Crystal & Symmetry & Case & measured & Method & Remark & Result \\
\hline
intermetallic TaNi$_6$Cd & P4/mmm & - & - & GGA-PBEsol & - & D(E) averaged from about 0.2 eV below to about 0.2 eV above E$_F$ 0.872 states/eV per atom \\
AgN2Te & P-1 & - & - & optB88-vdW & - & electron band mass 0.89 m0 \\
ordered ZnS$_{0.6}$Te$_{0.4}$ & C2 & - & - & GGA-PBEsol & - & volume 22 A^3/atom \\
ordered CdMnSe$_{0.5}$Te$_{1.5}$ & P3m1 & - & - & r²SCAN & not the ground state & electron band mass 0.11 m0 \\
TiP$_2$O$_6$F$_2$ & P$\bar{3}$m1 & (0001) in-plane biaxial strain of +0.75% & - & HSE06+D3 & without LO-TO splitting & highest-frequency Γ mode without LO–TO splitting 1174 cm⁻¹ \\
ordered Hg$_{0.4}$Cd$_{0.6}$S$_{0.4}$Te$_{0.6}$ & Imm2 & in the Hg$_2$Zn$_3$S$_2$Te$_3$ lattice & - & PET-MAD-S 1.6 (machine-learned potential) & without LO-TO splitting & highest-frequency Γ mode without LO–TO splitting 303 cm⁻¹ \\
ordered Ga$_{0.5}$Al$_{0.5}$P$_{0.5}$Sb$_{0.5}$ & P3m1 & - & - & PET-OMat-S (machine-learned potential) & without LO-TO splitting & highest-frequency Γ mode without LO–TO splitting 365 cm⁻¹ \\
CsKPdSi2 & P-6m2 & - & - & rev-vdW-DF2 & - & volume 41 A^3/atom \\
cubic Laves phase NbCo$_2$ & - & - & - & SG4 & without LO-TO splitting & highest-frequency Γ mode without LO–TO splitting 368 cm⁻¹ \\
intermetallic Mg$_2$Zr$_2$Li & I4/mmm & - & - & HSE12 & doubtful: it relaxed to a cell whose proportions differ from the given one's by over 8% & D(E) averaged from about 0.2 eV below to about 0.2 eV above E$_F$ 0.476 states/eV per atom; shear modulus (VRH average) 40.81 GPa; Young's modulus (Voigt–Reuss–Hill average) 99.63 GPa; elastic stiffness coefficient c$_{11}$ 105.7 GPa; elastic stiffness coefficient c$_{12}$ 38.56 GPa; elastic stiffness coefficient c$_{13}$ 43.08 GPa \\
magnesium mercury sulfide (MgHg$_2$S$_3$) & Cc & +2.4% uniaxial deformation along [010] & - & GGA-PBEsol & - & lowest q = 0 optical phonon frequency ν$_{opt}$ (minus sign if imaginary) 23.49 cm⁻¹ \\
GaSiS & R-3m & - & - & HSE & - & theoretical electronic band gap 1.8 eV \\
Cs$_2$KZrOCl$_5$ & I4mm & - & - & HSE & - & lowest q = 0 optical phonon frequency ν$_{opt}$ (minus sign if imaginary) -38.18 cm⁻¹ \\
Cs2MgSiS4 & I-42m & - & - & HSE & - & ΔH$_f$ -1.2 eV per atom \\
Ti$_2$CN$_4$ & P$\bar{3}$m1 & - & - & BEEF-vdW & - & electron band mass 1.17 m0 \\
magnesium cadmium zinc oxide (MgCdZnO$_3$) & P$\bar{3}$m1 & -2% uniaxial deformation along [0001] & - & MACE-MPA-0 (machine-learned potential) & - & volume 11 A^3/atom \\
Ga$_6$P$_3$AsSb$_2$ & P3m1 & - & - & GGA-PBEsol & - & K$_0$ 67 GPa \\
hexagonal La$_2$O$_3$ & P$\bar{3}$m1 & - & La2O3 (Ia-3): volume 18.62 Å³/atom (diffraction) & LDA & - & volume 16 A^3/atom \\
scandium nickel germanide (Sc$_2$Ni$_2$Ge) & Immm & - & - & optB88-vdW & doubtful: it includes the strain energy of another functional's geometry & ΔH$_f$ -0.7 eV per atom \\
Ti$_3$C$_2$V & P6$_3$/mmc & - & - & r2SCAN+SOC & - & D(E) averaged from about 0.4 eV below to about 0.4 eV above E$_F$ 0.698 states/eV per atom \\
sodium strontium lanthanum selenide (NaSr$_2$LaSe$_4$) & P2/m & (001) in-plane biaxial strain of -0.5% & - & r²SCAN & - & static dielectric constant 13 \\
ordered Cs$_{0.5}$Rb$_{0.5}$AsF$_4$ & C2 & - & - & TASK & - & theoretical electronic band gap 6.2 eV \\
Cu3Sn & P63/mmc & +0.75% shear strain between [1-100] and [11-20] & - & r²SCAN & - & E$_{strained}$ − E$_{unstrained}$ 0.038 meV atom⁻¹; τ$_{shear}$ 0.132 GPa \\
L11-ordered AuCu & - & - & AuCu (alloy, Fm-3m): bulk modulus 163 GPa ((C11+2C12)/3 from measured elastic constants) & PET-OMAD-S (machine-learned potential) & - & K$_0$ 157 GPa \\